DFT results

| Compound | Symmetry | Case | Functional | Remark | Result | experimental value |
|---|---|---|---|---|---|---|
| CaSn2Bi | P4/mmm | - | GGA-PBEsol | - | volume 27.2 Å³/atom | - |
| MgSeO4 | Cmcm | - | PET-OMAD-S (machine-learned potential) | - | mean lattice thermal conductivity at 300 K 7.337 W/(m K); mean lattice thermal conductivity at 300 K with a single isotope of each element 7.435 W/(m K) | - |
| La6SbPSe4 | C2/m | - | HSE | - | calculated band gap 0.00 eV | - |
| CsRb2BiF6 | R3 | -0.5% biaxial strain in the (0001) plane | GGA-PBEsol | - | volume 23.3 Å³/atom | - |
| fcc Cu | - | - | MEAM (force field) | - | volume 11.8 Å³/atom | volume 11.83 Å³/atom (diffraction) |
| Mo7Al | Cmmm | - | GGA-PBEsol | - | bulk modulus 254 GPa | - |
| Ba2SeH2 | P-3m1 | - | r²SCAN | - | formation energy -1.31 eV/atom | - |
| B3AlP2Sb2 | P3m1 | - | HSE | - | formation energy 0.12 eV/atom | - |
| zinc-blende SiGe | F-43m | +3.6% biaxial strain in the (111) plane, other dimensions held | GGA-PBEsol | doubtful: the gap is so narrow that the bands may be crossed or inverted | calculated smallest direct gap 0.694 eV | - |
| CsRbS2 | Imm2 | - | GGA-PBEsol | - | calculated smallest direct gap 1.950 eV | - |
| GeC2N2S2 | P-1 | - | r²SCAN | - | electron effective mass 0.95 m_e | - |
| Mg3STe2 | P-3m1 | biaxial ε∥ = +1%, (10-10) plane | r²SCAN | - | lowest optical phonon at the zone centre (negative if imaginary) 63.06 cm⁻¹ | - |